Computed values

formula, space group, experiment, method, result
Mn4HgO8, #12, -, GGA-PBE, density 3.765 g/cm3; mean nearest-neighbour (NN) spacing 2.047 Å; unit-cell edge length a 9.946 Å; b 5.745 Å; c 8.930 Å; β (conventional cell) 108.6 degrees
BiLuO3, #156, -, GGA-PBE, density 10.05 g/cm3; mean nearest-neighbour (NN) spacing 2.296 Å; unit-cell edge length a 3.703 Å; c 6.011 Å; avg. NN distance at the Bi site (7 neighbors) 2.482 Å
SnHfO4, #113, -, r²SCAN, density 8.126 g/cm3; mean nearest-neighbour (NN) spacing 2.065 Å; unit-cell edge length a 4.792 Å; c 6.427 Å; avg. NN distance at the Hf site (6 neighbors) 2.079 Å
Ga2AlAs3, #8, -, GGA-PBEsol, density 4.706 g/cm3; mean nearest-neighbour (NN) spacing 2.461 Å; unit-cell edge length a 6.967 Å; b 12.07 Å; c 6.966 Å; β (conventional cell) 109.5 degrees
MnP-type platinum monogermanide, -, "a = 5.732, b = 3.701, c = 6.088 Å (diffraction, on the paper's own axes)", GGA-PBEsol, density 13.75 g/cm3; mean nearest-neighbour (NN) spacing 2.484 Å; unit-cell edge length a 5.732 Å; b 3.717 Å; c 6.071 Å; avg. NN distance at the Pt site (10 neighbors) 2.734 Å
PtZnSeTe, #123, -, r²SCAN, density 9.530 g/cm3; mean nearest-neighbour (NN) spacing 2.728 Å; unit-cell edge length a 3.862 Å; c 5.456 Å; avg. NN distance at the Zn site (6 neighbors) 2.730 Å
H2ZrWO6, #148, -, GGA-PBEsol, density 6.807 g/cm3; mean nearest-neighbour (NN) spacing 1.560 Å; unit-cell edge length a 4.668 Å; c 14.47 Å; avg. NN distance at the Zr site (6 neighbors) 2.106 Å
PbMgSeTe, #156, -, LDA, density 5.526 g/cm3; mean nearest-neighbour (NN) spacing 2.727 Å; unit-cell edge length a 4.234 Å; c 8.481 Å; avg. NN distance at the Mg site (4 neighbors) 2.617 Å